Computed values

Task: estimate the HSE06 hybrid DFT result for monoclinic Cd2BaCs2S4 (space group C2/m, #12).
Answer: calculated band gap 2.9 eV

Task: estimate the HSEsol+SOC result for orthorhombic SnRhIr (space group Pnma, #62).
Answer: calculated band gap 0.0 eV

Q: What does GGA-PBEsol give for the (10-10) trigonal PdCo surface (space group P-3m1, #164) (6.8 Å thick layer)?
A: The calculated band gap is 0.0 eV.
Experiment gives bulk Pd0.5Co0.5 (alloy) a band gap of 0 eV (metallic, no gap).

Task: estimate the HSE12s result for orthorhombic In2Ga2B2AsSb5 (space group Pmm2, #25).
Answer: calculated band gap 0.3 eV

Task: estimate the HSE06 hybrid DFT result for triclinic Sr2Te3Se (space group P1, #1).
Answer: calculated band gap 0.0 eV

Task: estimate the TPSSh result for tetragonal FeSi2 (space group P42/mnm, #136).
Answer: calculated band gap 0.9 eV
Measurements on FeSi2 (beta (orthorhombic), Cmce) find a band gap of 0.81 eV (single crystal, 4 K, optical transmission).

Task: estimate the GGA-PBEsol result for the (110) surface of Ti2Nb2CN3 (space group P4mm) (10.8 Å film).
Answer: calculated band gap 0.0 eV

Task: estimate the GGA-PBEsol result for the (100) tetragonal PdCs2H4 surface (space group P42/mnm, #136) (12.2 Å thick layer).
Answer: calculated band gap 2.9 eV

Q: What does HISS+SOC give for the (11-20) trigonal SnInSb surface (space group P3m1, #156) (10.7 Å thick layer)?
A: The calculated band gap is 0.0 eV.

Q: What does HSEsol give for orthorhombic Ga4AlZn2Ba (space group Immm, #71)?
A: The calculated band gap is 0.0 eV.

Q: What does optPBE-vdW give for the (100) orthorhombic CuNi2Ti surface (space group Pmmn, #59) (6.3 Å thick layer)?
A: The calculated band gap is 0.0 eV.

Q: What does rMS-RPBEl give for 4H-BaRuO3 (space group P63/mmc)?
A: The calculated band gap is 0.0 eV.

Task: estimate the HSE06 hybrid DFT result for orthorhombic VIn3O4 (space group Imm2, #44).
Answer: calculated band gap 1.8 eV

Task: estimate the r2SCAN meta-GGA result for the (010) orthorhombic PtZrGe surface (space group Pnma, #62) (4.0 Å thick layer).
Answer: calculated band gap 0.0 eV

Task: estimate the HSE06 hybrid DFT result for the (0001) hexagonal Fr3As surface (space group P63/mmc, #194) (22.7 Å thick layer).
Answer: calculated band gap 0.0 eV

Q: What does HSE06 hybrid DFT give for a thin (110)-oriented layer of AlCr4 (~9 Å thick ({310} of the parent cubic lattice), outermost Cr replaced by V)?
A: The calculated band gap is 0.0 eV.